| formula | symmetry | system | functional | remark | CBM effective mass [m_e] | lab value |
|---|---|---|---|---|---|---|
| famatinite-type In<sub>0.25</sub>Ga<sub>0.75</sub>P | - | - | LDA | doubtful | 0.10 | - |
| zinc-blende indium phosphide | #216 | +1% (111) biaxial strain | r²SCAN | - | 0.07 | unstrained InP (F-43m): electron mass = 0.075 m_e (300 K) |
| rock-salt AgCl | Fm-3m | at 2 GPa | r²SCAN | - | 0.28 | AgCl (Fm-3m) at ambient pressure: electron mass = 0.302 m_e |
| B3 zinc oxide | - | - | LDA | - | 0.12 | ZnO (hexagonal, P63mc): electron mass = 0.27 m_e (300 K) |
| 2H-aluminum nitride | - | +2% uniaxial strain parallel to [11-20] | GGA-PBE | - | 0.29 | - |
| zinc-blende gallium phosphide | - | -1.2% (001) biaxial strain | GGA-PBEsol | - | 0.31 | GaP (F-43m): electron mass = 0.25 m_e (n-type, cyclotron mass, B along [100], pulsed-field cyclotron resonance) |
| boron thiophosphate | #82 | - | BLYP | - | 1.91 | - |
| Ag2SiO3 | Cmcm | - | GGA-PBEsol | - | 0.67 | - |
| ordered Sc<sub>0.5</sub>Al<sub>0.5</sub>N | #160 | +1.6% [1-100] uniaxial strain, lateral dimensions fixed | LAK | doubtful: the k-points may have missed a band edge, or a crossing of bands | 1.83 | - |
| HfSiC2 | P3m1 | -0.8% biaxial strain in the (0001) plane | optB88-vdW | - | 0.38 | - |
| half-Heusler TiRhSb | - | - | LDA | - | 0.61 | - |
| silicon carbide | #156 | P = 5 GPa | GGA-PBEsol | - | 0.34 | SiC (phase not stated) at ambient pressure: electron mass = 0.6 m_e (mean value) |
| fluorite cadmium fluoride | #225 | with the lattice vectors of CaF<sub>2</sub> | LDA | - | 0.37 | unstrained CdF2 (Fm-3m): electron mass = 0.4 m_e |
| NaCl-type calcium telluride | - | - | rev-vdW-DF2 | - | 0.35 | - |
| ordered In<sub>0.5</sub>Sc<sub>0.5</sub>N | #115 | - | GGA-PBE | - | 0.27 | - |
| ordered MgTe<sub>0.25</sub>Se<sub>0.75</sub> | #8 | - | vdW-DF-C09 | - | 0.19 | - |
| cubic cadmium telluride | - | - | PBE+SOC | - | 0.05 | electron mass = 0.1 m_e (298 K) |
| ZnSiN2 | P3m1 | -1% biaxial strain in the (10-10) plane | GGA-PBE | - | 0.23 | - |
| rock-salt SrSe | Fm-3m | -0.75% uniaxial strain along [001] | MS2 | doubtful | 0.40 | - |
| zinc germanium nitride | #166 | -1.2% (0001) biaxial strain | GGA-PBEsol | - | 0.39 | - |
| Cs4ClF3 | Pm-3m | - | r²SCAN | - | 0.43 | - |
| ordered Mg<sub>0.5</sub>Hg<sub>0.5</sub>S | #115 | +1% (001) biaxial strain | r²SCAN | - | 0.18 | - |
| K2Te | Fm-3m | +1% biaxial strain in the (001) plane | GGA-PBE | - | 0.29 | - |
| niobium iron arsenide NbFeAs | #216 | - | LDA | - | 0.28 | - |
| cubic zinc sulfide | - | +1.5% (001) biaxial strain | LDA | - | 0.17 | unstrained ZnS (cubic, F-43m): electron mass = 0.34 m_e |
| sodium oxide | #225 | - | LDA | - | 0.33 | - |
| B2PSb | R3m | -1.5% uniaxial strain along [0001] | PBE+D3 | - | 0.32 | - |
| alpha-boron | - | -2.4% (10-10) biaxial strain | r²SCAN | doubtful | 0.69 | unstrained B (β-rhombohedral, R-3m): electron mass = 4.5 m_e |
| B4P3N | Cm | - | r2SCAN+rVV10 | - | 0.54 | - |
| β-sodium azide | - | - | LDA | - | 1.43 | - |
| thallium chloride | #225 | - | r²SCAN | - | 0.35 | TlCl (Pm-3m): electron mass = 0.56 m_e (polaron mass, low temperature, cyclotron resonance) |
| scandium gallium nitride Sc<sub>2</sub>GaN<sub>3</sub> | #139 | -3% uniaxial strain parallel to [001] | GGA-PBE | - | 0.26 | - |